First-principles data

Experiment gives Mg2PN3 (Cmc21) a band gap of 5.3 eV (powder, N K-edge X-ray emission and absorption spectroscopy). We ran PBE0 on Mg2PN3 (Cmc21) and found that its calculated energy band gap is 5.9 eV.
When InSnSb (Cm) is calculated with HSE, the calculated energy band gap is 0.0 eV.
We ran r²SCAN+SOC on MnCo2Pb (Fm-3m, no. 225) and found that its calculated energy band gap is 0.0 eV.
We ran rev-vdW-DF2 on SbAs3Se6 (P21/m, no. 11) (uniaxial [100] strain of -0.8%) and found that its calculated energy band gap is 0.5 eV.